Simulation summary

1. LaC2 [C2/c]: HSE12s cell volume per atom 17.1 A^3/atom [expt.: LaC2 (I4/mmm): volume = 16.95 Å³/atom (diffraction)]
2. CdF6LiRb2 [Fm-3m], -0.5% biaxial strain in the (001) plane: r²SCAN cell volume per atom 14.7 A^3/atom